{"compound": "Sm3Hg5In", "space_group": "P63/mcm", "method": "r2SCAN", "atomic volume [Å3/atom]": 25.1}
{"compound": "La2WN3", "space_group": "C2/m, no. 12", "method": "r2SCAN", "atomic volume [Å3/atom]": 15.7}
{"compound": "Ag4ZrSe4", "space_group": "I-42m", "method": "r2SCAN+rVV10", "atomic volume [Å3/atom]": 25.5}
{"compound": "Nb3SI4Cl3", "space_group": "P3m1, no. 156", "method": "r2SCAN+rVV10", "atomic volume [Å3/atom]": 27.7}
{"compound": "Cr2C", "space_group": "Pnnm", "system": "no spin", "method": "r2SCAN", "atomic volume [Å3/atom]": 9.6}
{"compound": "In2AlN3", "space_group": "Cmc2_1, no. 36", "method": "r2SCANh", "atomic volume [Å3/atom]": 13.5}
{"compound": "Ca2LaIr", "space_group": "Cmcm, no. 63", "method": "r2SCAN+rVV10", "atomic volume [Å3/atom]": 31.0}
{"compound": "Mg2CdZn2S5", "space_group": "Cm", "method": "r2SCAN", "atomic volume [Å3/atom]": 21.9}
{"compound": "Er4Ni15BeIn4", "space_group": "R3m", "system": "no spin", "method": "r2SCAN", "atomic volume [Å3/atom]": 13.9}
{"compound": "Ba2CoMoO6", "space_group": "Fm-3m, no. 225", "method": "r2SCAN+U", "atomic volume [Å3/atom]": 13.3, "observed": "volume = 13.22 Å³/atom (diffraction)"}
{"compound": "Sc3GeN2", "space_group": "P6_3/mmc, no. 194", "method": "revTPSS", "atomic volume [Å3/atom]": 13.9}
{"compound": "MgNi7B16O32", "space_group": "C2, no. 5", "method": "r2SCAN+U", "atomic volume [Å3/atom]": 7.7}
{"compound": "Ni25Si9", "space_group": "P3, no. 143", "system": "no spin", "method": "r2SCAN", "atomic volume [Å3/atom]": 10.6}
{"compound": "AgCdGaTe3", "space_group": "I-42d, no. 122", "method": "r2SCAN+rVV10", "atomic volume [Å3/atom]": 31.6}
{"compound": "ZnAlPSe", "space_group": "R3m", "method": "r2SCAN", "atomic volume [Å3/atom]": 21.5}
{"compound": "SrCaAl2Si2N6", "space_group": "P1", "method": "HSE06+D3", "atomic volume [Å3/atom]": 11.6}
{"compound": "K3IrO4", "space_group": "I4/mmm", "method": "r2SCAN", "atomic volume [Å3/atom]": 17.6}
{"compound": "In7OsV8O32", "space_group": "C2/m, no. 12", "method": "HSE06", "atomic volume [Å3/atom]": 13.5}
{"compound": "Ba15MgSn8O32", "space_group": "Cm, no. 8", "method": "r2SCANh", "atomic volume [Å3/atom]": 16.3}
{"compound": "Ti2ReIn", "space_group": "P4/mmm, no. 123", "method": "r2SCAN", "atomic volume [Å3/atom]": 16.9}
{"compound": "Cu8Ge3", "space_group": "R-3c, no. 167", "method": "r2SCAN+rVV10", "atomic volume [Å3/atom]": 12.5}
{"compound": "Ba2Zn", "space_group": "I4/mmm", "method": "vdW-DF3-opt2", "atomic volume [Å3/atom]": 41.0}
{"compound": "BaAgP", "space_group": "P63/mmc", "method": "r2SCAN", "atomic volume [Å3/atom]": 26.2, "observed": "volume = 25.76 Å³/atom (diffraction)"}
{"compound": "Ba7TiW8O32", "space_group": "P1", "method": "B3LYP", "atomic volume [Å3/atom]": 17.2}
{"compound": "Ti7Rh", "space_group": "Im-3m, no. 229", "method": "r2SCAN", "atomic volume [Å3/atom]": 16.5}
{"compound": "Cd2TeSe", "space_group": "I-42d, no. 122", "method": "r2SCAN+rVV10", "atomic volume [Å3/atom]": 31.4}
{"compound": "bilayer Ruddlesden–Popper La3Ni2O7", "space_group": "Cmcm, no. 63", "method": "r2SCAN", "atomic volume [Å3/atom]": 12.6, "observed": "volume = 12.56 Å³/atom (diffraction)"}
{"compound": "β-tin", "method": "HSE06", "atomic volume [Å3/atom]": 27.3, "observed": "volume = 27.05 Å³/atom (diffraction)"}
{"compound": "AgZn2BO4", "space_group": "Pmn21", "method": "r2SCAN", "atomic volume [Å3/atom]": 10.5}
{"compound": "Pb15TiO17", "space_group": "Pmm2, no. 25", "method": "r2SCAN", "atomic volume [Å3/atom]": 19.6}
{"compound": "sodium cyanate", "space_group": "Cm, no. 8", "system": "no spin", "method": "r2SCAN", "atomic volume [Å3/atom]": 13.7}
{"compound": "Hf36SnSi17C18", "space_group": "P-6m2, no. 187", "method": "PBEsol", "atomic volume [Å3/atom]": 15.2}